Computed values

We ran MACE-MPA-0 (machine-learned potential) on L12 AuPd3 (remark: without LO-TO splitting) and found that its top zone-centre optical mode is 183 cm^-1.

We ran r²SCAN on cubic Li3Bi in Fm-3m (remark: without LO-TO splitting) and found that its top zone-centre optical mode is 314 cm^-1.

Measurements on AlN (F-43m) find a highest zone-centre phonon of 646 cm⁻¹ (film, infrared spectroscopic ellipsometry). We ran LAK on AlN in F-43m (remark: without LO-TO splitting) and found that its top zone-centre optical mode is 668 cm^-1.

When delta-AuSn in P63/mmc is calculated with PBEsol (remark: without LO-TO splitting), the top zone-centre optical mode is 162 cm^-1.